DFT results

Q: What does r2SCAN give for Ga2AlNP2 in P3m1 (+1% biaxial strain in the (0001) plane)?
A: The volume is 17.4 Å³/atom.

Q: What does PET-OMAD-S (machine-learned potential) give for SrCuSi in P63/mmc?
A: The energy of formation is -0.35 eV/atom.

Task: estimate the PBEsol result for tetragonal LaSeF (remark: doubtful).
Answer: mean electronic relative permittivity 6.643 and long-wavelength refractive index (mean over directions) 2.577

In experiments on MnZn3 (Pm-3m), the volume is 14.38 Å³/atom (diffraction).
Q: What does r2SCAN give for L12 MnZn3 in Pm-3m (remark: not the ground state)?
A: The volume is 13.8 Å³/atom.

Q: What does rVV10 give for In5GaSe3S3 in P3m1 (+2.25% biaxial strain in the (0001) plane)?
A: The lowest optical phonon at the zone centre (negative if imaginary) is 17.40 cm⁻¹.

Q: What does SCAN0 give for ordered AlSBr0.25Cl0.25I0.5 in P1?
A: The calculated smallest direct gap is 3.797 eV.

Q: What does PET-OMAD-S (machine-learned potential) give for TiAu4 in I4/m (+1.6% biaxial strain in the (110) plane)?
A: The lowest optical phonon at the zone centre (negative if imaginary) is 70.24 cm⁻¹.

Task: estimate the PET-OMat-S (machine-learned potential) result for HfTiVN3 in P3m1 (-1.6% biaxial strain in the (0001) plane).
Answer: energy relative to the unstrained cell 5.885 meV/atom and mean in-plane stress, positive in tension -5.774 GPa